DFT results

Within DFT (PBEsol), Li4NiPdAs4 (space group C2/m) (+0.5% biaxial strain in the (001) plane) is found to have a lattice constant a of 12.64 Å, a lattice constant b of 5.391 Å, a lattice constant c of 5.041 Å, a density of 4.761 g/cm³, a mean distance to the nearest neighbour of 2.522 Å and a shortest distance from Ni to its first shell of neighbours of 2.374 Å.

SiO2 (space group R32) was studied in DFT (PBE), where its lattice constant a equals 8.045 Å, its lattice constant c equals 7.901 Å, its density equals 2.028 g/cm³ and its mean distance to the nearest neighbour equals 1.629 Å. Measurements on SiO2 (hexagonal quartz-like) find a density of 2.65 g/cm³.

wurtzite AlN (space group P63mc) (-2.25% uniaxial strain along [11-20]) was studied in DFT (PBE), where its lattice constant a equals 3.126 Å, its lattice constant c equals 5.037 Å, its density equals 3.240 g/cm³, its mean distance to the nearest neighbour equals 1.889 Å, its shortest distance from Al to its first shell of neighbours equals 1.889 Å and its longest distance from Al to its first shell of neighbours equals 1.911 Å. In experiments on unstrained AlN (P63mc), the density is 3.255 g/cm³. In experiments on unstrained AlN (wurtzite, P63mc), a = 3.112 Å (300 K).

Al3As2Sb (space group P3m1) (+1.5% uniaxial strain along [0001]) was studied in DFT (PBEsol), where its lattice constant a equals 4.118 Å, its lattice constant c equals 10.29 Å, its density equals 3.874 g/cm³, its mean distance to the nearest neighbour equals 2.506 Å, its shortest distance from As to its first shell of neighbours equals 2.480 Å and its longest distance from As to its first shell of neighbours equals 2.507 Å.

trigermanium tetranitride (space group I-43d) (-0.75% biaxial strain in the (111) plane) was studied in DFT (PBEsol), where its lattice constant a equals 6.782 Å, its density equals 5.834 g/cm³, its mean distance to the nearest neighbour equals 1.840 Å, its shortest distance from N to its first shell of neighbours equals 1.839 Å, its longest distance from N to its first shell of neighbours equals 1.845 Å and its strain normal to the (111) plane equals 0.352 %. Experiment gives unstrained Ge3N4 (rhombohedral, R-3) a density of 5.25 g/cm³ (pycnometry).

Ce3ZrO8 (space group C2/c) (+2.4% biaxial strain in the (010) plane) was studied in DFT (PBEsol), where its lattice constant a equals 10.89 Å, its lattice constant b equals 10.58 Å, its lattice constant c equals 5.473 Å, its density equals 6.738 g/cm³, its mean distance to the nearest neighbour equals 2.191 Å and its shortest distance from O to its first shell of neighbours equals 2.077 Å.

MoGeSi (space group I4mm) (+1.6% biaxial strain in the (001) plane) was studied in DFT (PBEsol), where its lattice constant a equals 3.298 Å, its lattice constant c equals 7.958 Å, its density equals 7.547 g/cm³, its mean distance to the nearest neighbour equals 2.613 Å, its shortest distance from Ge to its first shell of neighbours equals 2.597 Å and its longest distance from Ge to its first shell of neighbours equals 2.711 Å.

Zn3P2O8 (space group C2/c) (-2.4% uniaxial strain along [001]) was studied in DFT (PBE), where its lattice constant a equals 8.370 Å, its lattice constant b equals 5.712 Å, its lattice constant c equals 15.24 Å, its density equals 3.632 g/cm³, its mean distance to the nearest neighbour equals 1.636 Å and its shortest distance from P to its first shell of neighbours equals 1.530 Å. Experiment gives Zn3P2O8 (C2/c) a = 8.14, b = 5.63, c = 15.04 Å (on the paper's own axes). Experiment gives unstrained Zn3P2O8 (monoclinic, C2/c) a density of 3.83 g/cm³.

Within DFT (PBEsol), monoclinic InGaO3 (-0.8% biaxial strain in the (001) plane) is found to have a lattice constant a of 12.90 Å, a lattice constant b of 3.207 Å, a lattice constant c of 6.054 Å, a density of 6.301 g/cm³, a mean distance to the nearest neighbour of 1.900 Å and a shortest distance from O to its first shell of neighbours of 1.829 Å.

Within DFT (PBEsol), SnSiO4 (space group Cmmm) (+1.6% biaxial strain in the (001) plane) is found to have a lattice constant a of 6.379 Å, a lattice constant b of 6.539 Å, a lattice constant c of 2.927 Å, a density of 5.735 g/cm³, a mean distance to the nearest neighbour of 1.858 Å and a shortest distance from O to its first shell of neighbours of 1.801 Å.

Within DFT (PBEsol), Fe3NiN (space group Pm-3m) is found to have a lattice constant a of 3.711 Å, a density of 7.804 g/cm³ and a mean distance to the nearest neighbour of 2.009 Å. Experimentally, Fe3NiN (Pm-3m) has a = 3.79 Å (cubic antiperovskite).

Within DFT (PBE), cubic spinel zinc gallium oxide is found to have a lattice constant a of 8.464 Å, a density of 5.890 g/cm³ and a mean distance to the nearest neighbour of 2.008 Å. When it is measured, a = 8.37 Å (spinel) and the density is 6.1544 g/cm³.